First-principles data

Co₃Fe₂ in I4/mmm, no. 139 / r²SCAN / density of states within about 0.2 eV of the Fermi level: 0.413 states/eV per atom / spin polarisation near the Fermi level: -35.58 % / largest spin moment on one atom: 2.954 μB
Sn₃S₄Se₂, sheet, in-plane uniaxial ε = +0.75%, ⊥ shortest lattice translation / PET-OMat-S (machine-learned potential) / energy relative to the unstrained cell: 0.407 meV/atom / uniaxial stress, positive in tension: 0.428 N/m
TiNbSrBaO₆ in P4mm, no. 99, under biaxial strain of +1.2% in the (001) plane / revPBE / density of states within about 0.2 eV of the Fermi level: 0.206 states/eV per atom
Ag2NiFeF7 in Imma / PBE+U / net magnetic moment: 0.27 μB per atom [experimental value: saturation moment per atom = 0.191 μB (weberite type)]
SnPtHf in F4̄3m, no. 216, at the lattice parameters of TiPtSn / GGA-PBE (remark: without LO-TO splitting) / highest zone-center phonon frequency: 190 cm⁻¹
TiCdO₂Se in P4/mmm, no. 123 / GGA-PBEsol / formation energy: -1.68 eV per atom
FeCo in C2/m, no. 12 / GGA-PBE / net magnetic moment: 2.17 μB per atom [experimental value: FeCo (Pm-3m): saturation moment per atom = 2.5 μB (0 K)]
Zn₄Mg₃O₇ in R3m, no. 160, 29% unlike-species pairs, R3m ordering / rigid-ion Morse (force field) / shear modulus (Hill average): 34.29 GPa / Young's modulus (Hill average): 94.98 GPa / elastic constant C11: 206.2 GPa / elastic constant C12: 112.0 GPa / elastic constant C13: 94.77 GPa / elastic constant C33: 223.1 GPa
Ti₂LaKO₆ in Pmm2, no. 25, at the lattice parameters of KLaHf₂O₆ / mBJ / hole mass (harmonic mean over directions): 1.944 m_e
Sc3AlN4 in P-43m / GGA-PBEsol (remark: without LO-TO splitting) / highest zone-center phonon frequency: 628 cm⁻¹
NbHfSi₄ in F222, no. 22 / PET-OMAD-S (machine-learned potential) / bulk modulus: 148 GPa
ordered Cd₀.₇₅Zn₀.₂₅Se in P3m1, no. 156, +3% axial strain in the [112̄0] direction / GGA-PBEsol / lattice constant a: 4.193 Å / lattice constant c: 13.77 Å / density: 5.569 g/cm³ / mean distance to the nearest neighbour: 2.558 Å / shortest distance from Cd to its first shell of neighbours: 2.610 Å / longest distance from Cd to its first shell of neighbours: 2.633 Å
VGaMg₂P₄ in I4̄, no. 82, under biaxial strain of +1% in the (100) plane / r²SCAN / lowest optical phonon at the zone centre (negative if imaginary): 97.34 cm⁻¹
MnMgO₂ in R3̄m, no. 166 / GGA-PBE (remark: not the ground state) / volume: 10.4 Å³ per atom
NbTaTiN₃ in Pmm2, no. 25 / GGA-PBEsol / density of states within about 0.4 eV of the Fermi level: 0.432 states/eV per atom
ordered Ba₀.₅Ca₀.₅HfO₃ in Pm, no. 6 / GGA-PBEsol / shortest distance from Ba to its first shell of neighbours: 2.809 Å / longest distance from Ba to its first shell of neighbours: 3.082 Å
Sn₃Hg₃Ni₄ in P2/m, no. 10 / GGA-PBE / shortest distance from Ni to its first shell of neighbours: 2.650 Å / longest distance from Ni to its first shell of neighbours: 2.986 Å
Ga₂GeSiO₇ in Cm, no. 8 / GGA-PBEsol (remark: doubtful) / hole mass (harmonic mean over directions): 2.507 m_e
CuZrSi₂ in P4/nmm, no. 129, under biaxial strain of -2% in the (001) plane / r²SCAN / calculated band gap: 0.00 eV
Ga₄NPAs₂ in R3m, no. 160 / MACE-MPA-0 (machine-learned potential) / formation energy: -0.21 eV per atom
ordered MoS₁.₂₅Te₀.₇₅ in Pm, no. 6, +3% axial strain in the [010] direction / PBE+D3(BJ) / longest distance from Te to its first shell of neighbours: 2.715 Å / mean transverse strain: -0.575 %
Sn3C2Ge in P3m1 / DFT-LDA / density: 6.503 g/cm³ / mean distance to the nearest neighbour: 2.301 Å / lattice constant a: 3.537 Å / lattice constant c: 21.34 Å / mean distance from the Sn site to its first shell of neighbours: 2.323 Å
willemite-II trisilicon tetranitride / GGA-PBE / volume: 9.9 Å³ per atom [experimental value: Si3N4 (P63/m): volume = 10.39 Å³/atom (150 K, diffraction)]
Ga₃In₄Sb₇ in R3m, no. 160, 43% unlike-species pairs, R3m ordering / SCAN (remark: doubtful: it includes the strain energy of another functional's geometry) / formation energy: -0.15 eV per atom
ordered In₀.₇₅Al₀.₂₅As₀.₇₅P₀.₂₅ in R3m, no. 160 / PET-OMat-S (machine-learned potential) / formation energy: -0.29 eV per atom
lithium calcium hexafluoroaluminate (LiCaAlF₆) in P3̄1c, no. 163, under biaxial strain of +2% in the (0001) plane, other dimensions fixed / GGA-PBE / energy relative to the unstrained cell: 3.212 meV/atom / mean in-plane stress, positive in tension: 2.783 GPa
CdCu2ZnO4 in Pmm2 / MACE-MPA-0 (machine-learned potential) (remark: without LO-TO splitting) / highest zone-center phonon frequency: 459 cm⁻¹
SiGe in P-6m2, -1.6% biaxial strain in the (0001) plane / r²SCAN / energy relative to the unstrained cell: 7.670 meV/atom / mean in-plane stress, positive in tension: -3.705 GPa
ZrCl4 in P2/c, -2.4% biaxial strain in the (001) plane / PBE+D3(BJ) / static dielectric constant: 6.4
NbAs2 in Pa-3 / GGA-PBE / density: 6.230 g/cm³ / mean distance to the nearest neighbour: 2.600 Å / lattice constant a: 6.373 Å / shortest distance from Nb to another atom: 2.660 Å [experimental value: NbAs2 (monoclinic, C2/m): density = 7.41 g/cm³]
Ba2CdHgSe4 in Pmn21 / GGA-PBEsol / density: 6.314 g/cm³ / mean distance to the nearest neighbour: 2.765 Å / lattice constant a: 4.305 Å / lattice constant b: 7.579 Å / lattice constant c: 14.57 Å / mean distance from the Se site to its first shell of neighbours: 2.635 Å
InCaRbP₂ in P4̄m2, no. 115 / GGA-PBE / lowest optical phonon at the zone centre (negative if imaginary): 41.30 cm⁻¹